DFT results

| crystal | symmetry | case | theory | remark | result | experiment |
|---|---|---|---|---|---|---|
| Ti3MoSi4 (110) surface | Cmc21 | 11.7-Å-thick slab | WC | doubtful: it includes the strain energy of another functional's geometry | surface energy per unit area 2.35 J/m2 | - |
| CsMg4As3 | P4/mmm | neutral As vacancy defect (8-fold site), 32-atom host supercell | LAK | doubtful | theoretical largest gap near EF 0.529 eV | - |
| SrRh2O6 | P-31m | neutral O vacancy defect, 27-atom host supercell | WC | - | average DOS within approximately ±0.4 eV of the Fermi level 0.733 states/eV per atom; spin polarization near EF -3.77 %; total magnetization of the cell 3.529 μ_B; maximum local spin moment 0.544 μ_B | - |
| kagome potassium vanadium antimonide | - | Ga atom occupying a Sb lattice site (6-fold site), 1/15 substitution | DFT-r2SCAN | - | a-axis lattice constant 5.436 Å; c lattice constant 9.201 Å; ⟨dNN⟩ (dopant site, 6-fold coordination) 2.710 Å; relative change in mean atomic volume -0.906 % | - |
| Bi2OS2 | Ibam | As atom occupying a Bi lattice site, 1/12 substitution | DFT-PBEsol | - | energy of substitution 0.51 eV | - |
| Sc3Pt2Sn3 (10-10) surface | P-62m | 19.3-Å-thick slab | DFT-r2SCAN | - | surface energy per unit area 1.41 J/m2 | - |
| MnNi2Cu (100) surface | I4/mmm | 7.2-Å-thick slab | HSEsol | - | electron work function 4.38 eV | - |
| In3PAs2 | P21 | Mg atom occupying an In lattice site (site 2 of 3), 1/12 substitution | DFT-PBEsol | - | energy of substitution 0.00 eV | - |
| Ge3Si5 | P2/m | P substituting for Si (site 3 of 5), 1 in 20 | r²SCAN+SOC | - | energy of substitution 0.40 eV | - |
| CrIn2Se4 | Imma | neutral In antisite on the Se site (next to 2 Cr and 2 In), 28-atom host supercell | DFT-PBEsol | - | average DOS within approximately ±0.4 eV of the Fermi level 0.351 states/eV per atom; spin polarization near EF -3.50 %; total magnetization of the cell 13.3 μ_B; maximum local spin moment 3.087 μ_B | - |
| alpha-HGaO2 | - | - | HSE12 | - | theoretical VBM–CBM gap 6.02 eV | HGaO2 (Pnma): band gap = 4.9 eV (nanostructure, UV-vis absorption) |
| BaZn2Sb2 | I4/mmm | S atom occupying a Sb lattice site, 1/10 substitution | DFT-r2SCAN | - | a-axis lattice constant 4.372 Å; c lattice constant 14.27 Å; ⟨dNN⟩ (dopant site, 4-fold coordination) 2.544 Å; relative change in mean atomic volume -1.513 % | - |
| ordered TlGaS1.5Te0.25Se0.25 | Cm | - | DFT-HSE06 | doubtful: it relaxed to a cell whose proportions differ from the given one's by over 8% | heat of formation -0.36 eV per atom | - |
| Au5Ag4Al | P4/mmm | - | EAM (force field) | doubtful: it relaxed to a cell whose proportions differ from the given one's by over 8% | lowest Γ-point phonon frequency excluding acoustic modes (imaginary reported as negative) 26.73 cm⁻¹ | - |
| MgAu4CuAl2 | R-3m | - | DFT-r2SCAN | doubtful | average DOS within approximately ±0.4 eV of the Fermi level 0.243 states/eV per atom | - |
| CaZnPH | P63mc | - | PET-OMAD-S (machine-learned potential) | without LO-TO splitting | highest optical phonon frequency at Γ 1365 cm⁻¹ | - |
| ordered InP0.2As0.2Sb0.6 (010) surface | Imm2 | 4.5-Å-thick slab | DFT-r2SCAN | - | average nearest-neighbour interatomic distance 2.655 Å; z_max − z_min of the slab's atomic positions 3.359 Å; minimum atomic pair distance r_min 2.482 Å | - |
| YAuAl | Pnma | Cd atom occupying an Au lattice site, 1/8 substitution | DFT-HSE06 | - | average DOS within approximately ±0.4 eV of the Fermi level 0.389 states/eV per atom | - |
| MgPtNiAl | F-43m | - | DFT-PBEsol | - | lowest Γ-point phonon frequency excluding acoustic modes (imaginary reported as negative) 130.6 cm⁻¹ | - |
| WIr2Ga (110) surface | P4/mmm | 8.0-Å-thick slab | DFT (LDA) | - | electron work function 4.83 eV | - |
| NbCo3Ni3Al | Amm2 | neutral Ni antisite on the Al site, 32-atom host supercell | HSE12s | - | average DOS within approximately ±0.4 eV of the Fermi level 0.270 states/eV per atom; spin polarization near EF -11.53 %; total magnetization of the cell 26.86 μ_B; maximum local spin moment 2.135 μ_B | - |
| ordered Na0.8Li0.2I (100) surface | Immm | 8.9-Å-thick slab | DFT-r2SCAN | - | ionization energy 5.96 eV | - |
| Mg3Ag2Ga4Al2 (10-10) surface | P-3m1 | 7.6-Å-thick slab | BEEF-vdW | - | average DOS within approximately ±0.2 eV of the Fermi level 0.386 states/eV per atom | - |
| ZrAuAl | F-43m | - | DFT-HSE06 | - | a-axis lattice constant 6.280 Å; mass density 8.454 g/cm³; average nearest-neighbour interatomic distance 2.719 Å; mean separation ⟨d⟩ between aluminum and its 4 closest neighbors 2.719 Å | - |